Computed values

Formula & Symmetry & System & measured & Method & Remark & Result \\
\hline
ThPd2Ge2 & I4/mmm & - & - & r2SCAN & - & lattice constant a 4.318 Å; lattice constant c 10.16 Å; density 10.35 g/cm³; mean distance to the nearest neighbour 2.653 Å; shortest distance between two atoms 2.461 Å \\
LiAg2SbSe4 & I-4 & Zn on the Ag site (site 2 of 2), substitution level 1/8 & - & r2SCAN & - & lattice constant a 5.978 Å; lattice constant c 11.88 Å; mean distance from the doped site to its 4 nearest neighbours 2.474 Å; change in volume per atom -0.527 % \\
PuNi5 & P6/mmm & - & a = 4.875, c = 3.97 Å (CaZn5 type, X-ray diffraction) & PBEsol & - & lattice constant a 4.804 Å; lattice constant c 3.896 Å \\
BeZnSi2P4 & I-4 & Cd on the Zn site, substitution level 1/5 & - & r2SCAN & - & lattice constant a 5.265 Å; lattice constant c 10.37 Å; mean distance from the doped site to its 4 nearest neighbours 2.485 Å; change in volume per atom 1.244 % \\
Cu2GaAlO4 & P-3m1 & - & - & r2SCAN & - & lattice constant a 2.908 Å; lattice constant c 11.40 Å \\
ScAgCuAl & F-43m & Cd substituting for Al, 1 in 8 & - & r2SCAN & - & lattice constant a 6.400 Å; mean distance from the doped site to its 8 nearest neighbours 2.846 Å; change in volume per atom 0.973 % \\
γ2-Mn5Al8 & - & Mo on the Mn site (next to 7 Al and 5 Mn), substitution level 1/10 & - & r2SCAN & doubtful & lattice constant a 12.90 Å; lattice constant c 7.919 Å; mean distance from the doped site to its 12 nearest neighbours 2.717 Å; change in volume per atom 2.046 % \\
V3S4 & C2/m & - & a = 12.599, b = 3.282, c = 5.867 Å (diffraction, on the paper's own axes) & r2SCAN & not the ground state & lattice constant a 12.67 Å; lattice constant b 3.265 Å; lattice constant c 5.838 Å; density 4.275 g/cm³; mean distance to the nearest neighbour 2.355 Å; β of the conventional cell 115.3 ° \\
Mg4Au3Cu & R-3m & Pd substituting for Au (14-fold site), 1 in 12 & - & r2SCAN & - & lattice constant a 4.561 Å; lattice constant c 22.44 Å; mean distance from the doped site to its 14 nearest neighbours 2.955 Å; change in volume per atom -0.682 % \\
cobalt monosilicide (CoSi) & P21/c & Mn on the Co site, substitution level 1/16 & - & r2SCAN & - & lattice constant a 4.331 Å; lattice constant b 4.352 Å; lattice constant c 5.129 Å; mean distance from the doped site to its 13 nearest neighbours 2.523 Å; change in volume per atom 0.473 % \\
Ga2NP & P1 & - & - & r2SCAN & - & lattice constant a 3.525 Å; lattice constant b 6.069 Å; lattice constant c 6.113 Å \\
TlSe-type In0.5Ga0.5Te & - & - & - & r2SCAN & - & lattice constant a 8.546 Å; lattice constant c 6.785 Å \\